{"formula": "diamond-cubic Ge", "sg": "Fd3̄m", "lab value": "volume = 22.64 Å³/atom (298 K, diffraction)", "xc": "DFT-PBE", "mean atomic volume [Å^3/atom]": 24}
{"formula": "W₂MoSi₆", "sg": "C2/m", "case": "(001) biaxial strain, ε∥ = +1%, ε⊥ = 0", "xc": "DFT-PBEsol", "energy relative to the unstrained structure [meV/atom]": 4.604, "direction-averaged in-plane stress σip (positive for tension) [GPa]": 5.510}